DFT results

| Crystal | Space group | experiment | Method | V/N [Å3/atom] |
|---|---|---|---|---|
| ZrRhAl | P-62m | - | r2SCAN | 17.1 |
| Ni21Si2B6 | Fm-3m | - | r2SCAN | 9.5 |
| monoclinic La4Co2In5 | P2/m, #10 | - | r2SCAN | 26.8 |
| orthorhombic HfZrZn3 | Cmcm, #63 | - | r2SCAN | 17.5 |
| triclinic NaScBr3 | P-1, #2 | - | r2SCAN+rVV10 | 26.7 |
| tetragonal CrFe2Co | P4/mmm, #123 | - | r2SCAN | 11.7 |
| tetragonal ZrTi2Al2 | P4/mbm, #127 | - | r2SCAN | 18.0 |
| orthorhombic Ba2InSbTe5 | Cmc21, #36 | Ba2InSbTe5 (Pnma): volume 35.34 Å³/atom (153 K, diffraction) | r2SCAN+rVV10 | 36.3 |